Rb3NaMg4F12 (Im-3m, no. 229)
functional: PBE
calculated widest gap near the Fermi level: 6.644 eV
calculated gap between filled and empty levels: 6.644 eV

Janus SnSSe (P3m1, no. 156), ultrathin sheet, 1 monolayer
functional: GLLB-SC
calculated band gap: 1.75 eV
expt.: SnSSe (alloy, P-3m1): band gap = 1.59 eV (nanostructure, diffuse reflectance)

NbMo3S7Se (P3m1, no. 156)
functional: PBE+D3(BJ)
lattice constant a: 3.202 Å
lattice constant c: 24.09 Å

ZrTiN2 (P-6m2, no. 187), (11-20) slab, 6.1-Å-thick slab
functional: PBEsol
density of states within about 0.2 eV of the Fermi level: 0.583 states/eV per atom

TiSiO4 (F-43m, no. 216), point defect Al_Si, 25% Al substitution
functional: PBEsol
net spin moment of the cell: 0.929 μB
largest spin moment on one atom: 0.056 μB

TiO2 (Pnma, no. 62), point defect Sn_Ti, substituted fraction x = 1/8
functional: HSE06
calculated widest gap near the Fermi level: 4.418 eV
calculated gap between filled and empty levels: 4.418 eV
expt.: undoped TiO2 (anatase, I41/amd): band gap = 3.2 eV

BaSi2 (I41/amd)
functional: PET-MAD-S 1.6 (machine-learned potential)
volume: 25.9 Å³ per atom
expt.: BaSi2 (P-3m1): volume = 25.20 Å³/atom (diffraction)

Lu2Pd2In, (100)-oriented film, film thickness ~8 Å, plane indexed on the ordered lattice, Hf replacing the outermost Lu atoms
functional: r²SCAN
remark: doubtful
density of states within about 0.2 eV of the Fermi level: 0.711 states/eV per atom